First-principles data

When S1 Se1 (P1) (+1.5% biaxial strain in the (010) plane) is calculated with r2SCAN+D3(BJ) (remark: doubtful: it relaxed to a cell whose proportions differ from the given one's by over 8%; without LO-TO splitting), the ω_max(Γ) is 433 cm-1. When zinc-blende CdSe (F-43m) (-2.4% uniaxial strain along [111]) is calculated with DFT (r2SCAN) (remark: without LO-TO splitting), the ω_max(Γ) is 167 cm-1. When unstrained CdSe (zincblende, F-43m) is measured, the zone-centre TO phonon is 169 cm⁻¹ (300 K). We ran MACE-MPA-0 (machine-learned potential) on Cu1 Pt1 W1 (P4/nmm) (+2% biaxial strain in the (110) plane, other dimensions held) (remark: without LO-TO splitting) and found that its ω_max(Γ) is 180 cm-1. When Al1 As1 In2 P2 (P3m1) is calculated with GFN1-xTB (tight binding) (remark: without LO-TO splitting), the ω_max(Γ) is 408 cm-1. When C3 Mo1 Nb1 Ta1 (P-3m1) is calculated with PET-OMat-S (machine-learned potential) (remark: without LO-TO splitting), the ω_max(Γ) is 655 cm-1. When Mg1 Rh2 Ta1 (Fm-3m) is calculated with DFT (r2SCAN) (remark: without LO-TO splitting), the ω_max(Γ) is 313 cm-1. We ran DFT (PBEsol) on Al3 As2 Cu1 Se2 (P-4m2) (remark: without LO-TO splitting) and found that its ω_max(Γ) is 393 cm-1. When O1 Zn1 (+0.5% uniaxial strain along [1-100]) is calculated with DFT (r2SCAN) (remark: without LO-TO splitting), the ω_max(Γ) is 543 cm-1. Experimentally, unstrained O1 Zn1 (P63mc) has a highest zone-centre phonon of 551.7 cm⁻¹ (single crystal, 10 K, inelastic neutron scattering). When Si1 Ti1 W1 (Pnma) is calculated with DFT (PBEsol) (remark: without LO-TO splitting), the ω_max(Γ) is 463 cm-1. We ran r2SCAN+D3(BJ) on Cl1 N3 (Cmc21) (at 4 GPa) (remark: without LO-TO splitting) and found that its ω_max(Γ) is 2198 cm-1. When wurtzite GaAs (P63mc) is calculated with PET-MAD-S 1.6 (machine-learned potential) (remark: without LO-TO splitting), the ω_max(Γ) is 260 cm-1. When GaAs (P63mc) is measured, the highest zone-centre phonon is 267 cm⁻¹ (nanostructure, Raman scattering at room temperature). We ran MACE-MPA-0 (machine-learned potential) on Ge1 Pt2 Si1 Ti2 (R3m) (remark: without LO-TO splitting) and found that its ω_max(Γ) is 301 cm-1. When Rb5AuO2Te (P4/mmm) (on the lattice of Rb5AgO2Te) is calculated with DFT (r2SCAN) (remark: without LO-TO splitting), the ω_max(Γ) is 574 cm-1. When ordered CdS0.25Se0.75 (Pm) (+1.6% biaxial strain in the (001) plane) is calculated with Stillinger-Weber (force field) (remark: without LO-TO splitting), the ω_max(Γ) is 349 cm-1. We ran DFT (PBEsol) on B3 C1 Ti2 Zr4 (C2) (on the lattice of Hf2Zr4B3C) (remark: without LO-TO splitting) and found that its ω_max(Γ) is 538 cm-1. We ran hybrid DFT (HSE06) on ordered Al0.8Ga0.2 (I4/m) (remark: without LO-TO splitting) and found that its ω_max(Γ) is 282 cm-1.